First-principles data

Crystal & Space group & Case & Method & Remark & Calculated E$_{gap}$ [eV] & measured \\
\hline
TaRbF$_{6}$ & Fm-3m & - & PBEsol+D3(BJ)-ATM & - & 6.67 & - \\
wurtzite BeSe & P63mc & - & hybrid DFT (HSE06) & - & 4.16 & BeSe (F-43m): band gap = 4.2 eV \\
NiB & Cmcm & - & HSE03 & - & 0.00 & band gap = 0 eV (metallic, no gap) \\
Ga$_{2}$RhMg$_{3}$ & Immm & - & HSEsol & doubtful: it relaxed to a cell whose proportions differ from the given one's by over 8% & 0.00 & - \\
Cu2CrInO4 & C2/m & - & evGW@r2SCAN & not the ground state & 2.35 & - \\
HfTa2O4 & I41/amd & - & TASK & - & 0.00 & - \\
Se4I4Br3Cl & P1 & - & evGW@r2SCAN & - & 2.53 & - \\
Li2CaMgBr4Cl2 & P1 & +2% uniaxial strain along [010] & M11 & - & 10.59 & - \\
In$_{2}$AlCo$_{4}$Ge & Pmmm & - & DFT (PBEsol) & - & 0.00 & - \\
ordered Al$_{0.25}$In$_{0.75}$P & P-43m & uniaxial strain ∥ [111]: -1% & hybrid DFT (HSE06) & - & 2.04 & Al0.25In0.75P (alloy, P63mc): band gap = 2.05 eV (nanostructure, 300 K, cathodoluminescence) \\
ordered Si$_{0.5}$Ge$_{0.5}$ & P2$_{1}$ & -3% axial strain along [100] at fixed cross-section & DD-r2SCANH & - & 1.14 & Si0.5Ge0.5 (alloy, amorphous): optical gap = 1.45 eV (film, hydrogenated a-Si,Ge:H, about 50 at.% Ge, glow discharge, Tauc plot) \\
ZnCuLa$_{4}$ & P4/mmm & - & HSE03 & - & 0.00 & - \\
L12 Ir$_{3}$Ti & - & +1% (111) biaxial strain & MS2 & - & 0.00 & - \\
WBi$_{2}$O$_{6}$ & Aea2 & uniaxial strain ∥ [010]: -2.25% & SCAN+rVV10 & - & 2.46 & - \\
wolframite NbInO$_{4}$ & - & - & CAM-B3LYP & - & 8.06 & - \\
PbB$_{2}$O$_{3}$F$_{2}$ & P31m & - & optB86b-vdW & - & 5.36 & - \\
Ga3BN3P & P3m1 & - & HISS & - & 2.08 & - \\
Al$_{3}$Ga$_{3}$P$_{2}$Sb$_{4}$ & P3m1 & using the Ga$_{3}$Al$_{3}$P$_{2}$As$_{4}$ cell parameters & DFT (PBEsol) & - & 0.00 & - \\
ordered Ta$_{0.5}$Nb$_{0.5}$W$_{5}$ & P-1 & - & HISS & - & 0.00 & - \\
RhBr$_{3}$ & C2/m & at a pressure of 2 GPa & r2SCAN+D3(BJ) & - & 1.41 & - \\
AlGa$_{3}$In$_{2}$P$_{2}$As$_{4}$ & P1 & - & DFT (PBEsol) & - & 0.61 & - \\
Ga$_{7}$MgSr$_{2}$ & C222 & - & optB86b-vdW & - & 0.00 & - \\
MnNa$_{3}$H$_{6}$ & R-3 & - & hybrid DFT (HSE06) & - & 2.52 & - \\
CoAl$_{3}$Ca$_{4}$O$_{10}$ & C2 & - & DFT (PBEsol) & - & 0.00 & - \\